Simulation summary

delafossite silver aluminate in R-3m, no. 166
functional: SevenNet-0 (machine-learned potential)
V/N: 11.4 Å³/atom
experiment: AgAlO2 (P63/mmc): volume = 11.09 Å³/atom (diffraction)

GeLa4Si3 in Pmm2, no. 25, (001) biaxial strain, ε = -1.5%
functional: HISS
V/N: 25.4 Å³/atom

TiRu6Si5 in Cmmm, +1% uniaxial strain along [010]
functional: r2SCAN
V/N: 12.7 Å³/atom

SeO3 in Cmcm, at 2 GPa
functional: HSE06+D3
V/N: 17.4 Å³/atom
experiment: SeO3 (P-421c) at ambient pressure: volume = 15.32 Å³/atom (diffraction)

CoNiAlSi2 (cobalt nickel aluminum silicide) in Cm, no. 8
functional: SevenNet-0 (machine-learned potential)
V/N: 12.7 Å³/atom

silver perrhenate in I41cd, no. 110
functional: PBEsol
V/N: 16.7 Å³/atom
experiment: AgReO4 (I41/a): volume = 14.18 Å³/atom (297 K, diffraction)

Rh5RuAl6 in Cmmm
functional: r²SCAN+rVV10
V/N: 13.1 Å³/atom

PbMg2S3 in P3m1
functional: vdW-DF
V/N: 28.1 Å³/atom

μ-phase Ni6Ta7
functional: r2SCAN
V/N: 14.2 Å³/atom

W3Co2Cu3 in P-62m
functional: PBEsol
V/N: 13.1 Å³/atom

Rb2Sb2Si in Ibam, no. 72, (010) biaxial strain, ε = +0.5%
functional: MACE-MPA-0 (machine-learned potential)
V/N: 39.9 Å³/atom

Ba-Hg compound BaHg2 in Imma, no. 74
functional: PET-OMat-S (machine-learned potential)
V/N: 33.3 Å³/atom

Co-Ga-Al compound Co6GaAl5 in Cmmm, no. 65
functional: SevenNet-0 (machine-learned potential)
V/N: 11.7 Å³/atom

C3Hf3NNb in Amm2, no. 38
functional: PBEsol
V/N: 11.7 Å³/atom

Nb-V-Co compound NbVCo6 in P-6m2, no. 187
functional: MACE-MPA-0 (machine-learned potential)
V/N: 11.7 Å³/atom

Ta2GaC MAX phase in P63/mmc
functional: MACE-MPA-0 (machine-learned potential)
V/N: 14.4 Å³/atom

Rb4ZrTiSb4 (rubidium zirconium titanium antimonide) in I222, no. 23
functional: PET-OMat-S (machine-learned potential)
V/N: 43.2 Å³/atom

La3S4 (lanthanum sulfide) in R-3m, no. 166
functional: rVV10
V/N: 28.7 Å³/atom
experiment: La3S4 (I-43d): volume = 23.76 Å³/atom (diffraction)

V3PdCu in I4mm, +3% biaxial strain in the (001) plane
functional: PBEsol
V/N: 13.3 Å³/atom

CdZn3Te4 (cadmium zinc telluride) in P-4m2, no. 115
functional: MACE-MPA-0 (machine-learned potential)
V/N: 31.5 Å³/atom

rock-salt aluminum nitride, uniaxial strain ∥ [001]: +0.75%
functional: rVV10
V/N: 8.6 Å³/atom
experiment: unstrained AlN (P63mc): volume = 10.43 Å³/atom (diffraction)

Zr-Tl compound ZrTl2 in I41/amd, no. 141
functional: PET-OMat-S (machine-learned potential)
V/N: 24.2 Å³/atom

Cr-Sn compound CrSn2 in P6222, no. 180, (0001) biaxial strain, ε = -1.5%
functional: SevenNet-0 (machine-learned potential)
V/N: 21.8 Å³/atom
experiment: unstrained CrSn2 (Fddd): volume = 19.60 Å³/atom (diffraction)

CoNiRu2Si4Sr4 in P1, no. 1
functional: r²SCAN+rVV10
V/N: 23.7 Å³/atom